When HoLuS3 (space group R32) is calculated with r2SCAN+rVV10, the cell volume per atom is 25.1 Å³ per atom.
Measurements on V4O9 (Pnma) find a volume of 11.76 Å³/atom (diffraction). When V4O9 (space group Cm) is calculated with r2SCAN, the cell volume per atom is 10.5 Å³ per atom.